First-principles data

PBEsol run on B27 iron monoboride finished: N(E) within ~0.2 eV of EF = 0.794 states/eV per atom, spin polarization near the Fermi level = -73.38 %, maximum site-projected spin moment = 1.214 Bohr magnetons [measured: ordered moment 1.1 μB (for Fe, 4 K, magnetisation)]
PBEsol run on tetragonal sodium titanium chromium oxide (Na₂TiCrO₆) [P4/mmm] finished: volume per atom = 10.6 Å^3/atom
PBE run on La3AlO6 [R-3] finished: ΔEf = -3.26 eV per atom
LDA run on monoclinic gallium aluminum sulfide (GaAl₃S₆) [Cm] finished: ΔEf = -1.12 eV per atom
MACE-MPA-0 (machine-learned potential) run on trigonal hafnium niobium tungsten carbide (HfNbWC₃) [P3m1] finished: B0 = 334 GPa
PBEsol run on orthorhombic ruthenium diselenide [Pnnm], -2.4% uniaxial strain along [010] finished: softest optical mode frequency at q = 0 (negative if unstable) = 125.3 1/cm
PBEsol run on cubic perovskite cesium germanium chloride finished: conduction-band effective mass = 0.13 m₀
r2SCAN run on orthorhombic titanium vanadium oxide (TiVO₄) [Pnc2], -3% uniaxial strain along [001] finished: spin polarization near the Fermi level = 99.96 %
PET-OMAD-S (machine-learned potential) run on rhombohedral CdGePSb [R3m] finished: volume per atom = 26.6 Å^3/atom
PBE run on zincblende germanium carbide, +2% biaxial strain in the (001) plane finished: volume per atom = 12.5 Å^3/atom
PBEsol run on tetragonal lanthanum nickel silicide (LaNi₂Si₂) [I4/mmm], on the lattice of LaNi2Ge2 finished: mean distance to the closest neighbouring atom = 2.529 Å, Si-site bond length averaged over the 5 nearest neighbours = 2.420 Å
PBEsol run on CaCu5-type lanthanum pentanickel [P6/mmm], at 16 GPa (remark: doubtful) finished: net magnetization = 0.16 Bohr magnetons per atom